Formula	Space group	Functional	Remark	Calculated Eg [eV]	lab value
SrGa2Si2	I4/mmm	HSE	-	0.00	-
tetragonal TiCrN	P4/nmm	HSE	-	0.00	-
trigonal Ga2VNb3C2	P3m1	r²SCAN	-	0.00	-
monoclinic TaCuSrS4	P2_1/m	HSE	-	2.95	-
K2MgHF3	Immm	HSE	-	6.34	-
Na2U2HfS6	C2/m	HSE	-	0.45	-
orthorhombic Co3Ni6S8	Imm2	r²SCAN	-	0.00	-
CsCl-type TlI	-	GW (G0W0 from r²SCAN)	-	2.87	TlI (Cmcm): band gap 2.79 eV
orthorhombic Cu2AgYSr2O7	Ima2	HSE	-	0.00	-
monoclinic Ga2Ba3N4	C2/c	HSE	-	2.46	-
Cs3U2NpSe6	C2/m	r²SCAN+rVV10	-	0.00	-
orthorhombic PdRh4Ta3	Pmma	r²SCAN	-	0.00	-
SrCo2(AsO4)2	R-3	HSE	-	3.75	-
rhombohedral Au2V3Ti3	R32	r²SCAN	-	0.00	-
trigonal AsP	P3m1	HSE	-	0.19	AsP (alloy, Cmce): band gap 0.23 eV (FTIR absorption)
Ta2Co12P7	P-6	r²SCAN	-	0.00	-
Nb2PdSe5	C2/m	HSE	-	0.00	band gap 0 eV (a metal, no gap)
Cd5V3O(PO4)6	C2/c	HSE	-	3.25	-
monoclinic BiSmO3	C2/m	HSE	4f levels left out	3.41	-
Ba3Sr3Zn4	Amm2	r²SCAN	-	0.00	-
monoclinic UCaK2S4	P2/m	HSE	-	2.41	-
cherepanovite (RhAs)	-	HSE	-	0.00	band gap 0 eV (B31, a metal, no gap)
hexagonal Al3Fe2La	P6/mmm	r²SCAN	-	0.00	-
monoclinic RuAs4	P2_1/c	HSE	-	0.73	-